beta-Sr$_2$SiO$_4$ (space group P2$_1$/c, monoclinic) / r2SCAN / wavenumber ν̃ of the most intense IR line: 902 cm⁻¹ / absolute infrared intensity of the most intense band: 735 km/mol / total infrared absorption intensity: 4216 km/mol / maximum polar-mode LO frequency ω$_{LO}$: 1025 cm⁻¹
ordered AlSb$_{0.25}$As$_{0.75}$ (space group P$\bar{4}$3m, cubic) / HSE06 + SOC / carrier concentration n = p in the undoped material at 600 K: 1.7e+14 cm^-3 / carrier concentration n = p in the undoped material at 900 K: 1.7e+16 cm^-3
calcium zinc bismuth arsenide (Ca$_2$ZnBiAs) (space group P2$_1$/m, monoclinic) / r²SCAN+rVV10 / heat capacity per unit mass at constant volume and 298 K: 0.279 J/(g K)
ordered Mg$_{0.75}$Zn$_{0.25}$O (space group Cmmm, orthorhombic), hole carriers / r²SCAN + SOC / S (300 K, doping 1e+18 cm⁻³): 860 μV K⁻¹ / S (300 K, doping 1e+19 cm⁻³): 661 μV K⁻¹ / S (300 K, doping 1e+20 cm⁻³): 463 μV K⁻¹ / S (300 K, doping 1e+21 cm⁻³): 265 μV K⁻¹
magnesium nickel fluoride (MgNiF$_6$) (space group R$\bar{3}$, rhombohedral) / r²SCAN+U / energy above hull (E$_{hull}$): 0.0 meV/atom / mass per unit volume: 3.73 g/cc
Ag$_2$TeO$_5$ (space group Cc, monoclinic) / r2SCAN / rms vibrational amplitude of silver along a single axis at T = 0 K: 0.042 Å / rms vibrational amplitude of tellurium along a single axis at T = 0 K: 0.030 Å / rms vibrational amplitude of oxygen along a single axis at T = 0 K: 0.060 Å
warwickite-type MgScO(BO$_3$) / HSE06 / ion-clamped dielectric constant: 3.13 / refractive index: 1.77 / Δn: 0.023 / normal-incidence reflectance below the band gap: 0.077 / high-frequency polarizability α$_∞$: 7.09 Å³ per formula unit
sodium yttrium oxide (NaYO$_2$) (space group C2/c, monoclinic), temp. 600 K / r2SCAN / phonon frequency at 50% of cumulative κ$_{lat}$ (grain size 100 nm): 79 cm⁻¹ / phonon frequency at 90% of cumulative κ$_{lat}$ (grain size 100 nm): 263 cm⁻¹
spinel ZnSc$_2$S$_4$ / r2SCAN / rms vibrational amplitude of zinc along a single axis at T = 298 K: 0.097 Å / rms vibrational amplitude of scandium along a single axis at T = 298 K: 0.088 Å / rms vibrational amplitude of sulfur along a single axis at T = 298 K: 0.086 Å
zinc manganese fluoride (ZnMnF$_6$) (space group R$\bar{3}$, rhombohedral), temp. 300 K / r²SCAN+U / cutoff frequency for 50% of the phonon heat transport: 61 cm⁻¹ / cutoff frequency for 90% of the phonon heat transport: 150 cm⁻¹
barytocalcite BaCa(CO$_3$)$_2$, electron carriers / HSE06 + SOC / S (600 K, doping 1e+18 cm⁻³): -709 μV K⁻¹ / S (600 K, doping 1e+19 cm⁻³): -511 μV K⁻¹ / S (600 K, doping 1e+20 cm⁻³): -314 μV K⁻¹ / S (600 K, doping 1e+21 cm⁻³): -127 μV K⁻¹
Sm$_3$CuSiS$_7$ (space group P6$_3$, hexagonal) / r2SCAN / ΔH$_f$: -1.80 eV per atom
lithium aluminum sulfide (Li$_5$AlS$_4$) (space group P2$_1$/m, monoclinic), electron carriers / r²SCAN + SOC / S (900 K, doping 1e+18 cm⁻³): -636 μV K⁻¹ / S (900 K, doping 1e+19 cm⁻³): -439 μV K⁻¹ / S (900 K, doping 1e+20 cm⁻³): -252 μV K⁻¹ / S (900 K, doping 1e+21 cm⁻³): -101 μV K⁻¹
europium hydride (EuH$_2$) (space group Pnma, orthorhombic) / r2SCAN / cell volume per atom: 13.4 Å^3/atom [measured: volume = 14.20 Å³/atom (diffraction)]
TiP$_2$O$_6$F$_2$ (space group P$\bar{3}$, trigonal) / r²SCAN+rVV10 / rms thermal displacement of F atoms parallel to c at 298 K: 0.105 Å / rms vibrational amplitude of fluorine in a direction perpendicular to c at 298 K: 0.139 Å
Ca2BN2F (space group Pnma), at 600 K / r2SCAN / phonon frequency at 50% of cumulative κ$_{lat}$ (grain size 100 nm): 99 cm⁻¹ / phonon frequency at 90% of cumulative κ$_{lat}$ (grain size 100 nm): 205 cm⁻¹